Computed values

compound  symmetry  method  average volume per atom [Å³ per atom]  measured
Y3Pd20P6  Fm-3m  r2SCAN  15.6  -
Fe5B2  Cmmm  r2SCAN  9.7  -
Zn3BeTe4  I-42m  r2SCAN  27.0  -
germanium disulfide (GeS2)  R-3m  r2SCAN+rVV10  19.8  GeS2 (I-42d): volume = 22.88 Å³/atom (diffraction)
YbAu2  I4/mmm  r2SCAN  20.8  volume = 19.53 Å³/atom (diffraction)
BaMg2O3  Immm  r2SCAN  13.2  -
Bi8Se3  R-3m  optB86b-vdW  32.3  -
Sr4Se3S  R-3m  r2SCAN  30.0  -
painite (CaAl9ZrO15(BO3))  -  r2SCAN  9.3  CaAl9ZrO15(BO3) (P63): volume = 9.29 Å³/atom (diffraction)
Y4BSe3  Cmmm  r2SCAN  23.1  -
sodium aurate (NaAuO2)  Cmcm  r2SCAN+rVV10  14.2  -
Sc3HfN4  Cmmm  r2SCAN  11.4  -